Simulation summary

With N12, we obtain for Ir on the Sr site in tetragonal SrTiO₃ (1 in every 8 substituted) (remark: doubtful: it includes the strain energy of another functional's geometry) a ΔE_sub of 10.73 eV.

Calculations on F on the O site (6-fold site) in Li₃BiO₄ (#13) (dopant: F, 12.5%) with PBEsol+D3(BJ) (remark: doubtful: the moment doesn't fit the electron count, so bands are partly filled on this k-mesh) yield a calculated widest DOS gap near the Fermi level E_F of 1.661 eV and a calculated energy gap between occupied and unoccupied states of 0.000 eV.

With HSE, we obtain for Zr3Ge2SiN8 (Imm2) a calculated widest DOS gap near the Fermi level E_F of 2.137 eV and a calculated energy gap between occupied and unoccupied states of 2.137 eV.

With HSE, we obtain for Sn on the In site (site 1 of 2) in YScIn₂N₄ (#99) (1 in every 8 substituted) a calculated widest DOS gap near the Fermi level E_F of 1.510 eV and a calculated energy gap between occupied and unoccupied states of 0.000 eV.

With AM05, we obtain for the (100) surface of BaAu₃Ge (#107) (9.5-Å-thick slab) (remark: doubtful: it includes the strain energy of another functional's geometry) an E_surf of 0.92 J/m^2.

Calculations on Se on the S site (site 3 of 4) in TaNb₂WS₈ (#187) (1 in every 32 substituted) with r2SCAN+rVV10+SOC (remark: doubtful: the cells may differ in a second way, such as a distortion that only some of them made, so their differences needn't come from the stated change) yield a ΔE_sub of 0.45 eV.

Calculations on NbPd (P4/mmm) with r²SCAN yield a volume of 16.1 Å^3/atom.

Calculations on Nb5Ni (Cmmm) with GGA-PBEsol yield a min. optical phonon freq. at Γ (imag. as negative) of 99.20 cm^-1.

With rev-vdW-DF2, we obtain for MnS2 (R-3m) a volume of 17.3 Å^3/atom. As measured, MnS2 (Pa-3) has a volume of 18.76 Å³/atom (diffraction).

Calculations on Br on the Se site (site 1 of 2) in La₅AlSe₈ (#82) (1 in every 16 substituted) with HSE yield a calculated energy gap between occupied and unoccupied states of 0.000 eV.

With HSE06+D3(BJ), we obtain for a two-dimensional crystal of Nb₂AgF₁₂ (#2) (1 monolayer) a work function φ of 9.02 eV.

With r2SCAN+D3(BJ)-ATM, we obtain for a two-dimensional crystal of InGaSSe (#156) (layer count 4) (remark: doubtful) an ionization potential of 5.73 eV.

Calculations on a neutral Y monovacancy in Y₂Rh₃Si (#166) (24-atom simulation cell) with GGA-PBEsol yield a mean density of states in a window of roughly ±0.4 eV centred on E_F of 0.542 states/eV per atom.

Calculations on ZnCrAlS₄ (#74) with r2SCAN+rVV10 yield a largest on-site spin moment of 2.859 Bohr magnetons.

Calculations on the (100) surface of CaPtPdGa₂ (#129) (6.1-Å-thick slab) with HSE (remark: doubtful: it includes the strain energy of another functional's geometry) yield an E_surf of 1.04 J/m^2.

With r²SCAN, we obtain for Sb on the W site in W₂C (#162) (1 in every 18 substituted) a ΔE_sub of 4.17 eV.